DFT results

crystal, space group, case, theory, remark, result, measured
ordered AlTa0.5Nb0.5O4, Pnc2, (100)-plane biaxial strain: +0.75%, r2SCAN, -, hole effective mass (harmonic mean over directions) 1.489 m₀; E_strain 1.413 meV/atom; mean in-plane normal stress in the tension-positive convention 3.277 GPa, -
HfO2, Pa-3, -, HSE06@PBE, -, theoretical bandgap 5.8 eV, HfO2 (phase not stated): band gap 6.0 eV
Ge5SSeTe3, I4mm, -, PBE, -, theoretical bandgap 0.3 eV, -
delta-WN, P-6m2, -1.5% biaxial strain in the (0001) plane, AM05, -, theoretical bandgap 0.0 eV, -
TaVSe5, I4mm, -, PW91, -, net magnetic moment μ 0.1 μB per atom, -
Co1 Ge5 O14 Sr3, P321, -, PBE+U, -, lattice parameter a 8.350 angstrom; lattice constant c 5.244 angstrom, -
Ca1 Ga2 Sb2, R-3m, -, PBEsol, -, DOS near EF (about ±0.2 eV) 0.075 states/eV per atom, -
C1 Hf1 N2 Ti2, I4mm, -, PET-MAD-S 1.6 (machine-learned potential), without LO-TO splitting, highest optical phonon frequency at Γ 659 cm-1, -
Co1 Fe2 Mn1 Ni8, C2/m, uniaxial strain ∥ [100]: +1%, PBE, -, net magnetic moment μ 1.3 μB per atom, -
S2 Sn1, -, 2D form, PBE, -, theoretical bandgap 1.6 eV, -
NiCu2, Fm-3m, -, PBEsol, -, heat of formation 0.5 eV/atom, -
t-Te, -, at a pressure of 0.5 GPa, PBE+D3(BJ), -, cell volume per atom 32 A^3/atom, Te (P3121) at ambient pressure: volume 33.94 Å³/atom (diffraction)
Au3 Ni1 Sn4, P-3m1, -, MACE-MPA-0 (machine-learned potential), -, C44 25.78 GPa, -
C2 Ca1 In2, P2/m, -, r2SCAN+rVV10, -, DOS near EF (about ±0.2 eV) 0.257 states/eV per atom, -
Li2NbBiO6, R-3, +0.75% uniaxial strain along [0001], PBE0@PBE, -, theoretical bandgap 3.6 eV, -
Co1 F2 Mo1 O3, Cmcm, -, PBE+U, -, maximum site-projected spin moment 2.790 μ_B, -
FeSi-type RuSi, P213, -, PBE, -, theoretical bandgap 0.2 eV, band gap 0.31 eV (activated resistivity)
Hf1 Mo1 S4, P-6m2, -, PBE+D3(BJ), -, heat of formation -1.2 eV/atom, -
Te1 Ti1, Fm-3m, -, WC, not the ground state, DOS near EF (about ±0.2 eV) 1.776 states/eV per atom; degree of spin polarisation around EF 58.77 %; maximum site-projected spin moment 0.976 μ_B, -
ordered Cr2Ga0.5Al0.5C, P-6m2, (0001)-plane biaxial strain: -1%, PBE, -, theoretical bandgap 0.0 eV, -
ordered Na0.5Li0.5TaO3, R3, -, PBE0@PBE, -, theoretical direct band gap 5.912 eV, -
ordered IrGe0.25Si0.75, R3, -, PBEsol, doubtful, DOS near EF (about ±0.2 eV) 0.097 states/eV per atom, -
ordered Ga0.5Al0.5As0.5Sb0.5, R3m, "+1.6% biaxial strain parallel to (0001), zero out-of-plane strain", HSE06@PBE, -, theoretical bandgap 0.7 eV, -
Ta2SiGe, Pmmm, -, MACE-MPA-0 (machine-learned potential), -, K0 205 GPa, -
NaYSi2O6, P4/mmm, -, PBEsol, -, "D_calc 4.849 g/cm^3; average nearest-neighbor distance 1.910 angstrom; lattice parameter a 3.549 angstrom; lattice constant c 7.180 angstrom; ⟨dNN⟩ (Si site, 6-fold coordination) 1.788 angstrom", -
Ge4 Pb1 Si2 Sn1, Pm, -, r2SCAN, doubtful: it includes the strain energy of another functional's geometry, heat of formation 0.1 eV/atom, -
InGaAlP3, P3m1, -, SevenNet-0 (machine-learned potential), -, heat of formation -0.4 eV/atom, -
MgZn4O5, Cm, "+1% biaxial strain in the (100) plane, other dimensions held", r2SCAN, -, theoretical direct band gap 1.562 eV, "Zn0.8Mg0.2O (alloy, Fm-3m): smallest direct gap 4.73 eV (film, abstract says band gap)"
MgGeN2, P3m1, +0.8% biaxial strain in the (0001) plane, PBEsol, -, cell volume per atom 12 A^3/atom, -
PtRuGeSi, Pmc21, -, MACE-MPA-0 (machine-learned potential), -, G_Hill 65.84 GPa; isotropic Young's modulus in the Voigt–Reuss–Hill (VRH) scheme 173.9 GPa, -
ordered BiSbSe1.5Te1.5, -, 2D form, PBEsol, -, theoretical direct band gap 1.064 eV, -
Ga1 Sb3 Se3 Te3, P3m1, -, PBE+D3(BJ), -, cell volume per atom 29 A^3/atom, -